GaInO3 [R3c], (11-20) surface, 7.9 Å film by PBEsol → ionisation energy 6.94 eV
triclinic ordered GaAlSi₀.₅Ge₀.₅O₅ [P1, #1] by PBE (remark: doubtful) → reciprocal of the direction-averaged inverse hole effective mass 3.052 mₑ
B1 strontium sulfide(001) slab, slab thickness = 12.1 Å by PBE → surface energy σ 0.38 J m-2
α-cristobalite SiO2 [P41212], Ga substituting for Si, 1 in 8 by PBEsol → total spin moment per cell 1 Bohr magnetons, largest atomic spin magnetic moment 0.171 Bohr magnetons
ThCr2Si2-type BaPd₂As₂(100) slab [I4/mmm, #139], slab thickness = 6.7 Å by PBEsol → E_vac − EF 3.72 eV
ThRhAl [P-62m] by r2SCAN → a-axis lattice constant 7.163 Å, c-axis length 4.158 Å; vs experiment: a = 7.183, c = 4.12 Å
trigonal In₂AlN₃ [P3m1, #156], germanium incorporated on the aluminum sublattice (GeAl) (site 2 of 2), 1-in-6 replacement by PBE (remark: doubtful: it includes the strain energy of another functional's geometry) → ΔE_sub 3.03 eV
Li3NbS4 [P-43m], Ag substituting for Li, 1 in 12 by MACE-MPA-0 (machine-learned potential) → ΔE_sub 1.76 eV
trigonal Re₂WO₉ [P-3m1, #164] by LDA (remark: doubtful) → cell volume per atom 13.3 Å³ per atom
triclinic ScIn₂Ga₃Al₆P₁₂ [P1, #1] by HSE06 → theoretical band gap 2.34 eV
orthorhombic ordered Ga₀.₇₅Al₀.₂₅As [Amm2, #38] by PBE → theoretical max. energy gap near EF 0.638 eV, theoretical gap between the highest occupied and lowest unoccupied levels 0.638 eV; vs experiment: Ga0.75Al0.25As (alloy, F-43m): band gap 1.81 eV (film, 300 K, direct, reflectivity)
PbPTe₃, two-dimensional (2D) nanosheet by LDA → E_vac − E_CBM 4.42 eV
tetragonal rhenium nitride tetrachloride [I4, #79], neutral vacant chlorine site (VCl), 24-atom supercell by rev-vdW-DF2 (remark: doubtful: the moment doesn't fit the electron count, so bands are partly filled on this k-mesh) → total spin moment per cell 0.776 Bohr magnetons, largest atomic spin magnetic moment 0.264 Bohr magnetons
tetragonal SnPbSeTe(100) slab [P4/nmm, #129], slab thickness = 6.6 Å by r2SCAN → ionisation energy 4.36 eV
trigonal Si₂CGe [P3m1, #156], neutral carbon-on-silicon antisite defect (CSi) (next to 4 Ge), 32-atom supercell by PBE → average outward displacement of the defect's nearest neighbors -0.251 Å, maximum displacement of a host atom from its unrelaxed position 0.345 Å
trigonal Rb₂ZnNiCl₆ [P-3, #147] by r2SCAN → a-axis lattice constant 7.001 Å, c-axis length 5.943 Å